β-SrGeP2O8, [010] axis strained uniaxially by +1% / mBEEF / calculated bandgap energy: 5.15 eV
ordered PbGe0.75Sn0.25 (space group P3m1) / MACE-MPA-0 (machine-learned potential) / average volume per atom: 33.7 Å^3/atom
SrRu2O6 (space group P-31m) / r²SCAN / lattice parameter a: 5.257 Å / c: 5.115 Å / volumetric mass density: 5.233 g/cm³ / mean nearest-neighbour distance: 1.996 Å; vs lab value: a = 5.204, c = 5.234 Å (295 K, X-ray powder diffraction)
Sn2GeSSe5 (space group P3m1) / rVV10 / E_form: -0.23 eV per atom
CaRh3SiGe (space group P-6m2) / HSE / B_0: 160 GPa
ordered Ba0.25Sr0.75S (space group Cmmm) / optB88-vdW / E_form: -2.43 eV per atom
CdZn2Te3 (space group Cc), -1.5% (001) biaxial strain / GLLB-SC / calculated bandgap energy: 1.71 eV
VNi2Sn (space group Fm-3m), lattice parameters set to NbNi2Sn values / HSE / density of states within about 0.2 eV of the Fermi energy: 0.505 states/eV per atom / degree of spin polarisation around E_F: 22.39 % / maximum local spin moment: 2.257 μ_B